DFT results

Task: estimate the DFT-r2SCAN result for Al substituting for Ga (site 3 of 3) in Y2CoGa8 (space group Cmmm) (1 in 24).
Answer: density of states within about 0.4 eV of the Fermi level 0.294 states/eV per atom

Q: What does EAM (force field) give for the (11-20) surface plane of AuCu2 (space group No. 164) (6.8 Å film)?
A: The surface energy is 1.61 J/m2.

Task: estimate the DFT-r2SCAN result for substitutional zirconium on the titanium site (Zr_Ti) in ordered Hf0.5Ti0.5GeSi (space group No. 22) (1 in 6).
Answer: substitution energy -0.31 eV

Q: What does DFT-r2SCAN give for the (010) surface plane of ordered In0.75Ga0.25P (space group No. 8) (6.1 Å film)?
A: The surface energy is 0.70 J/m2.

Task: estimate the rev-vdW-DF2 result for a neutral tellurium vacancy (V_Te) in 2H-tungsten telluride (24-atom cell).
Answer: mean outward shift of the defect site's first shell of neighbours -0.194 Å and largest shift of a host atom 0.241 Å

Q: What does DFT (LDA) give for ZrMoS4 (space group No. 51)?
A: The density of states within about 0.4 eV of the Fermi level is 0.558 states/eV per atom.

Q: What does PET-OMAD-S (machine-learned potential) give for ordered Ga0.5Al0.5Sb0.75As0.25 (space group No. 42)?
A: The formation energy is -0.17 eV/atom.

Task: estimate the DFT-PBE result for the (11-20) surface plane of ordered Rb3P0.5As0.5 (space group No. 187) (12.2 Å film) (remark: doubtful: the cells may differ in a second way, such as a distortion that only some of them made, so their differences needn't come from the stated change).
Answer: density of states within about 0.2 eV of the Fermi level 0.231 states/eV per atom

Task: estimate the DFT-PBE result for ferroelectric LiNbO3 (space group R3c).
Answer: calculated band gap 3.41 eV
Experiment gives it a band gap of 4.0 eV (approximate).

Q: What does MACE-MPA-0 (machine-learned potential) give for NbCo2Al (space group No. 123)?
A: The formation energy is -0.37 eV/atom.

Task: estimate the SevenNet-0 (machine-learned potential) result for the (100) surface plane of ordered Zr0.5Ti0.5O2 (space group No. 51) (7.8 Å film).
Answer: surface energy 0.64 J/m2

Task: estimate the PBE+D3(BJ) result for substitutional lead on the antimony site (Pb_Sb) (site 3 of 3) in BiSb3S2Te4 (space group No. 8) (1 in 9).
Answer: lattice constant a 7.241 Å, lattice constant b 4.181 Å, lattice constant c 19.49 Å, mean distance from the doped site to its 3 nearest neighbours 2.950 Å and change in volume per atom 0.607 %

Q: What does DFT-r2SCAN give for a (11-20) slab of ordered In0.5Al0.5N (about 8 Å thick (on the ordered crystal's own axes))?
A: The electron affinity is 4.07 eV.

Q: What does MACE-MPA-0+D3(BJ) (machine-learned potential) give for Ba3SrNb2O9 (space group No. 164)?
A: The formation energy is -3.05 eV/atom.

Task: estimate the DFT-r2SCAN result for the (110) surface of WGeSi (space group I4mm) (11.6 Å film) (remark: doubtful: it includes the strain energy of another functional's geometry).
Answer: surface energy 2.14 J/m2

Q: What does DFT-PBEsol give for a neutral oxygen vacancy (V_O) in anatase hafnium dioxide (space group No. 141) (30-atom cell)?
A: The calculated widest gap near the Fermi level is 2.961 eV and the calculated gap between filled and empty levels is 1.266 eV.
When undoped HfO2 (monoclinic, P21/c) is measured, the band gap is 5.8 eV.

Task: estimate the DFT-PBEsol result for a neutral Sn vacancy in SnSi3C4 (space group P3m1) (32-atom cell).
Answer: mean outward shift of the defect site's first shell of neighbours -0.010 Å and largest shift of a host atom 0.164 Å

Task: estimate the DFT-r2SCAN result for TaVTi2O8 (space group No. 71).
Answer: largest spin moment on one atom 1.721 μB

Task: estimate the PET-MAD-S 1.6 (machine-learned potential) result for diamond-cubic germanium.
Answer: volume 23.0 Å³/atom
In experiments on it, the volume is 22.63 Å³/atom (diffraction).

Task: estimate the DFT-PBEsol result for Zn substituting for Ga (site 2 of 2) in InGa2Al3P6 (space group Cm) (1 in 6) (remark: doubtful).
Answer: substitution energy 0.92 eV

Q: What does DFT-PBEsol give for the (10-10) surface plane of Hf3CN2 (space group No. 182) (14.2 Å film)?
A: The work function is 3.83 eV.

Task: estimate the DFT-PBEsol result for Ag2PdO2 (space group No. 71) (remark: doubtful: it includes the strain energy of another functional's geometry).
Answer: formation energy -0.27 eV/atom

Q: What does DFT-PBE give for zinc-blende GeC (space group F-43m)?
A: The energy of mixing from C and Ge in the Fd-3m structure is 371.8 meV/atom.

Q: What does DFT-PBEsol give for the (010) surface plane of GaAlS3 (space group No. 9) (9.6 Å film)?
A: The ionization potential is 6.38 eV.